Calculated properties

Within DFT (r2SCAN), CoNZn3 (space group P4/mmm) (-1% uniaxial strain along [001]) is found to have a net magnetic moment of 0.18 μB per atom.

Within HSE12s, CoFeNiPt (space group Pmmm) is found to have a net magnetic moment of 1.74 μB per atom. In the lab, Fe0.25Co0.25Ni0.25Pt0.25 (alloy, Fm-3m) shows a saturation moment per atom of 1.456 μB (50 K, isothermal magnetization curve).

Within AM05, CoFeNi2 (space group P4/mmm) is found to have a net magnetic moment of 1.39 μB per atom.

Within MS1, C4CrNb3 (space group Pm-3m) (+1% biaxial strain in the (001) plane) is found to have a net magnetic moment of 0.29 μB per atom.

CoMn2Sn (space group F-43m) (+2% biaxial strain in the (111) plane, other dimensions held) was studied in MS-PBEl (remark: doubtful: the run may have ended in a false, metastable or unconverged electronic or spin state), where its net magnetic moment equals 2.24 μB per atom. Measurements on unstrained CoMn2Sn (F-43m) find a saturation moment per atom of 0.745 μB (polycrystal, 5 K, SQUID).

Au5Cr2Rh (space group I4/mmm) was studied in r²SCAN+rVV10, where its net magnetic moment equals 1.04 μB per atom.

ErMo5 (space group P4/mmm) was studied in DFT-PBEsol, where its net magnetic moment equals 0.44 μB per atom.

Within DFT-PBEsol, CuInTi2 (space group P4/mmm) (on the lattice of Ti2PdIn) (remark: doubtful) is found to have a net magnetic moment of 0.14 μB per atom.

manganese aluminum boride MAB phase (space group Cmmm) (+1% uniaxial strain along [100]) was studied in DFT-PBEsol, where its net magnetic moment equals 0.14 μB per atom.

tetragonal manganese mononitride (-3% uniaxial strain along [110]) was studied in DFT-PBEsol, where its net magnetic moment equals 0.00 μB per atom.

Within MS2, B2 MnRh is found to have a net magnetic moment of 2.05 μB per atom.

Within hybrid DFT (HSE06), MgMn2Se2Te (space group Imm2) (on the lattice of MgZn2Se2Te) is found to have a net magnetic moment of 1.67 μB per atom.